Compound  Symmetry  Case  Method  Remark  V/N [A^3/atom]  experiment
NiRh₂Mo₃  P6̄m2, No. 187  -  HSE06  -  13.9  -
HfSSe  P3m1, No. 156  -1.5% (0001) biaxial strain  PET-MAD-S 1.6+D3(BJ) (machine-learned potential)  -  23.3  -
KRhSe2  R-3m  -  r2SCAN  -  22.9  -
WO2  Fm-3m  +1% biaxial strain in the (001) plane  PBEsol  -  9.7  unstrained WO2 (P21/c): volume = 11.09 Å³/atom (diffraction)
Pd5Zn  Cmmm  -  r²SCAN+SOC  -  14.6  -
CoTi₂  I4/mcm, No. 140  -  r2SCAN  -  14.7  CoTi2 (Fd-3m): volume = 12.70 Å³/atom (diffraction)
Mo₃Nb₅  P4/mmm, No. 123  -  HSE06  -  16.7  -
KIO₃  P6₃, No. 173  -  vdW-DF3-opt2  -  21.3  KIO3 (P1): volume = 17.76 Å³/atom (diffraction)
B2 RuV  -  -2% (111) biaxial strain  HSE06  -  12.9  unstrained RuV (Pm-3m): volume = 13.50 Å³/atom (diffraction)
Ca₃BaSe₄  P4/mmm, No. 123  P = 4 GPa  PBEsol  -  26.2  -
ScLuTe₂BrCl  Pmm2, No. 25  -1.5% (001) biaxial strain  LDA  -  28.3  -
CuSr₂O₃  Immm, No. 71  -  MS-B86bl  -  15.0  volume = 14.54 Å³/atom (diffraction)
SnZn₂CuCa  Fmm2, No. 42  -  N12  doubtful: it relaxed to a cell whose proportions differ from the given one's by over 8%  19.4  -
SnPb2O4  P1  -  r²SCAN+rVV10  -  17.6  -
zinc blende SiGe  -  -  WC  -  21.4  -
Ga₄Co₃V  P4/mmm, No. 123  -  HSE06  -  12.0  -